- Hf2Si (I4/mcm): r²SCAN r.m.s. velocity on the Fermi surface 4.81 10⁵ m/s, plasma frequency ω_p along a 2.79 eV, intraband plasma frequency for b-axis polarisation 2.79 eV, unscreened plasma frequency along c 4.81 eV
- hexagonal FeBaO3: r²SCAN max. atomic moment 3.65 Bohr magnetons, magnetisation μ_0M 0.62 T, absolute value of the spin polarization at E_F 100 %, lowest energy among non-FM spin configurations, referenced to FM 7 meV per magnetic atom; vs measured: FeBaO3 (cubic perovskite, Pm-3m): saturation moment per atom 0.7 μB (powder, in a saturating field, magnetisation)